DFT results

Compound  Symmetry  System  Theory  Remark  Result  experiment
Ca3Ag3Ga8  Immm, #71  -  r2SCAN meta-GGA  -  rigidity modulus 42 GPa; E-modulus 106 GPa  -
Zr2Nb2C3  C2/m  (31-1) surface  r2SCAN meta-GGA  -  vacuum work function 3.77 eV  -
MgBeTe2  I-42d  start: r²SCAN  GW (G₀W₀@r2SCAN)  -  calculated energy gap 3.53 eV  -
PdAu3 (112)  I4/mmm, #139  -  RPBE  -  RPBE Ead(CO) -0.91 eV; RPBE Ead(COOH) -0.16 eV; difference in adsorption energies ΔΔE_ads(CO − COOH) at the RPBE level -0.75 eV  -
TiTeSe  P3m1  -  optB86b-vdW  -  volume per atom 24.2 Å^3/atom  -
MgHg2Se2S  Cmc21, #36  -  HSE06 hybrid DFT  -  calculated minimum direct band gap 1.28 eV  -
Ni11Ge2Se4  P4mm, #99  -  r2SCAN+rVV10  -  K0 84 GPa  -
Ti2SnO6  P-31m  -  HSE06 hybrid DFT  -  formation energy from the elements -2.64 eV/atom  -
Sr2ReN3  C2/c  -  r2SCAN meta-GGA  -  formation energy from the elements -0.87 eV/atom  -
Sc5Pd2Ga5 (114)  Immm, #71  -  DFT (PBEsol)  -  vacuum work function 4.02 eV  -
VMoO5 (vanadyl molybdate)  P4/n, #85  -  r2SCAN+U+rVV10  -  maximum atomic magnetic moment μ_max 0.67 μB; volume magnetization μ0M 0.00 T; ferromagnetic stabilization energy relative to the lowest competing magnetic order -8 meV per magnetic atom  ordered moment 0.41 μB (for V, 2 K, neutron powder diffraction)
Ti3C2As  P63/mmc  -  r2SCAN meta-GGA  -  elongation ratio of the Wulff shape 1.01; ECS flatness 1; Wulff area fraction of the main facet family 43 %; surface energy weighted by Wulff facet area fractions 1.798 J/m^2; formation energy at a particle size of 5 nm -0.831 eV/atom; sphericity of the Wulff shape 0.91  -
CuRhSnS4 (101)  P4122, #91  -  r2SCAN meta-GGA  -  ionization potential (IP) 5.28 eV  -
Cu3AsSeS3  Cm, #8  -  r2SCAN meta-GGA  -  volume per atom 18.9 Å^3/atom  -
CdZn2Se3  Cc, #9  Li substituting for Zn  a hydrogen-like model (on r2SCAN+rVV10's band mass)  a hydrogen-like estimate  deepest defect level measured from the nearest band edge 0.08 eV; acceptor ionisation energy (EA − EV) 0.08 eV  -
MnAlCl6  C2, #5  -  r2SCAN+rVV10  -  layer exfoliation energy 12.2 meV/Å²  -
Y5BiTe5  C2/m, #12  -  r2SCAN+rVV10  -  magnetic moment 0.00 μB per atom  -
rutile TiO2  P42/mnm  ion: H, by: interstitial, directions: 3  r2SCAN+U (on a learned potential's structures, which DFT didn't relax again where its forces were small, with any size correction from that potential's own relaxations)  -  hydrogen interstitial migration energy for three-dimensional diffusion 1.003 eV  -
N6SO2  C2/c, #15  -  HSE06 hybrid DFT  -  calculated energy gap 4.96 eV  -
Hf9W4Ni  P63/mmc  -  r2SCAN meta-GGA  -  density 14.47 g cm⁻³; E_compound − E_competing phases -8 meV per atom; cohesive energy Ec 6.85 eV/atom; DOS(EF) 0.91 per eV per atom  -
Sr3Au4Al4  I-43m  (411) surface  r2SCAN meta-GGA  -  surface formation energy 0.94 J/m^2  -
BiIn3Te2  P3m1  -  r2SCAN+rVV10  -  volume per atom 36.5 Å^3/atom  -
Cd2SeS  P-4m2, #115  -  DFT (PBEsol)  -  volume per atom 26.4 Å^3/atom  -
Ag16Hg8Sn7VSe8S24  Cm, #8  -  HSE06 hybrid DFT  -  calculated energy gap 1.06 eV  -
CeRu2CP  Cmcm  -  r2SCAN+rVV10  -  formation energy from the elements -0.73 eV/atom  -
TaIr2Zn  I4/mmm  (110) surface  r2SCAN meta-GGA  -  vacuum work function 4.25 eV  -
Sc6O5 (021)  C2/m, #12  -  r2SCAN+rVV10  -  vacuum work function 3.22 eV  -
MgTa2O6 (magnesium ditantalate)  P321, #150  -  r2SCAN meta-GGA  -  density 8.09 g cm⁻³; E_compound − E_competing phases 20 meV per atom; cohesive energy Ec 6.97 eV/atom  -
Cu3NbO4  Pnma, #62  -  r2SCAN meta-GGA  -  K0 48 GPa  -
AlGeTe  R-3m, #166  -  HSE06+D3  -  wavenumber of the most intense infrared band (HSE06) 278 cm⁻¹; maximum IR mode intensity calculated with HSE06 382 km/mol per formula unit; ΣI_IR/V (all modes, HSE06) 5.80 km/mol per Å³; HSE06 intensity of the strongest IR band as a share of the total IR intensity 82 %; HSE06 maximum zone-center phonon frequency without the non-analytical term correction 420 cm⁻¹  -
TmCuAgIn  F-43m  -  r2SCAN meta-GGA  -  density 10.00 g cm⁻³; E_compound − E_competing phases 48 meV per atom; DOS(EF) 0.33 per eV per atom  -
YFeAl4  Pmma  -  r2SCAN meta-GGA  -  maximum atomic magnetic moment μ_max 1.35 μB; volume magnetization μ0M 0.00 T; absolute spin polarisation at the Fermi level 0.00 %; ferromagnetic stabilization energy relative to the lowest competing magnetic order -33 meV per magnetic atom  -